Simulation summary

HfHgS2 (hafnium mercury sulfide) (R-3m) by PBEsol -> formation energy per atom -1.17 eV/atom
W3VCrN5 (tungsten vanadium chromium nitride) (R3m), fixed Nb3VCrN5 cell by HISS -> theoretical energy band gap 0.00 eV
C7H16F3NO3S (P-1), at 2 GPa by r2SCAN+D3(BJ) -> average electron effective mass 1.10 m_e
Mo-Ru compound MoRu5 (Cmmm) by r2SCAN (remark: doubtful: it includes the strain energy of another functional's geometry) -> formation energy per atom 0.07 eV/atom
PtO (platinum(II) oxide) (P63mc) by PBEsol -> volume 12.0 A^3/atom; vs observed: PtO (P42/mmc): volume = 12.34 Å³/atom (diffraction)
Co-Pt-Cu compound Co3PtCu2 (Amm2) by HSE06 -> near-Fermi-level density of states (DOS, window half-width ≈ 0.2 eV) 0.295 states/eV per atom, spin polarisation near the Fermi level -39.34 %, maximum local spin moment 2.243 μB
ordered Cd0.25Hg0.75S0.5Te0.25Se0.25 (Imm2), ordered Imm2 structure with 100% unlike-atom pairs by PET-OMAD-S (machine-learned potential) -> isotropic shear modulus μ (Hill approximation) 13.83 GPa, modulus of elasticity (Hill average) 38.05 GPa, highest zone-center phonon frequency of the computed cell 252.3 cm⁻¹, energy relative to the ordered Amm2 structure -8.254 meV/atom, ν_H 0.376, longitudinal wave velocity of the polycrystalline aggregate 3.096 km/s
MgBe3Se4 (magnesium beryllium selenide) (P-43m) by r2SCAN -> compression modulus 71 GPa
V-Fe-Co-Au compound VFeCoAu (Pmmm) by LDA (remark: doubtful) -> near-Fermi-level density of states (DOS, window half-width ≈ 0.2 eV) 0.799 states/eV per atom, average v_F 2.138 10⁵ m/s, spin polarisation near the Fermi level -79.12 %, maximum local spin moment 1.355 μB
Fe-Cu-Pt-Ni compound Fe3CuPtNi7 (Pmmm) by HSE06 -> volume 11.8 A^3/atom
Li-Sc-Co compound LiSc4Co2 (R-3m) by rVV10 (remark: doubtful: it includes the strain energy of another functional's geometry) -> formation energy per atom -0.15 eV/atom
In3Se (indium selenide) (Imm2), fixed In3Te cell by LDA -> near-Fermi-level density of states (DOS, window half-width ≈ 0.2 eV) 0.324 states/eV per atom, average v_F 8.790 10⁵ m/s